Compound, Space group, Case, Method, Remark, Result, expt.
LiInI4O12, P-1, "freestanding sheet, thickness 1 layer", HSE06+D3, -, calculated band gap 4.72 eV, bulk LiInI4O12 (P-1): band gap 4.27 eV (optical diffuse reflectance)
CdHg3S2Te2, Amm2, "neutral Te vacancy (VTe) (next to 4 Hg), 32-atom supercell", PBEsol+D3, -, calculated widest gap near the Fermi level 0.716 eV; calculated gap between filled and empty levels 0.716 eV, -
SrP4, P21/c, "neutral P interstitial, 30-atom cell, P-rich", DFT-HSE06, doubtful: it includes the strain energy of another functional's geometry, defect formation energy 1.27 eV, -
Sc3In3Ga2N8, P2/m, "neutral In vacancy (VIn) (site 2 of 2), 32-atom supercell", DFT-PBEsol, "doubtful: the moment doesn't fit the electron count, so bands are partly filled on this k-mesh", net spin moment of the cell 0.796 μB; largest spin moment on one atom 0.115 μB, -
TiRhAs, -, "(110) slab, about 8 Å thick, orientation given in the ordered crystal's axes, with antimony in place of the outermost arsenic", DFT (LDA), -, calculated band gap 0.00 eV, -
TaNb3S8, R3m, -, r2SCAN+D3(BJ), -, volume 19.4 Å³/atom, -
Ba2GaAl, R3m, "Cu substituting for Ga, 1 in 7", DFT-PBEsol, -, density of states within about 0.4 eV of the Fermi level 0.994 states/eV per atom, -
YbBr2, Pnnm, "(010) surface, 16.9 Å film", DFT-PBEsol, doubtful: two programs disagree under PBEsol; 4f levels left out, ionization energy 7.38 eV, -
CuAl6, I4/mmm, -, DFT-r2SCAN, -, volume 15.1 Å³/atom, -
Ni3Sn2Sb(100) slab, Cmcm, film thickness 17.7 Å, HISS, -, density of states within about 0.2 eV of the Fermi level 0.374 states/eV per atom, -
barium digermanide, Cmmm, -, DFT-PBEsol, -, lattice constant c 4.790 Å; density 5.692 g/cm³; mean distance to the nearest neighbour 2.862 Å; mean distance from Ge to its 3 nearest neighbours 2.575 Å, "BaGe2 (orthorhombic BaSi2 type, Pnma): density 5.14 g/cm³"
ruthenium triiodide, P63/mcm, "neutral I self-interstitial (I(i)), 24-atom supercell", r2SCAN+D3(BJ), "doubtful: the cells may differ in a second way, such as a distortion that only some of them made, so their differences needn't come from the stated change", density of states within about 0.4 eV of the Fermi level 0.447 states/eV per atom, -